Computed values

B2 AlRh by r²SCAN -> volume per atom 13.2 Å³/atom
HgCdSTe (R3m), -1.5% biaxial strain in the (10-10) plane by LDA -> volume per atom 28.4 Å³/atom
Ag₄PdCoSn₂ (Pm) by SevenNet-l3i5 (machine-learned potential) -> volume per atom 17.7 Å³/atom
MoFeAl₆ (C2/m), biaxially strained by +1.2% in the (100) plane by LDA -> volume per atom 13.8 Å³/atom
ZrHfSi₄ (P2/c) by PBEsol -> volume per atom 16.0 Å³/atom
Ba₃FeHg₁₀ (Pmm2) by PBE -> volume per atom 29.4 Å³/atom
BaCu2Se2 (I4/mmm) by PET-OMat-S (machine-learned potential) -> volume per atom 21.9 Å³/atom; vs observed: volume = 21.52 Å³/atom (diffraction)
YScInN3 (Imm2) by LDA -> volume per atom 12.5 Å³/atom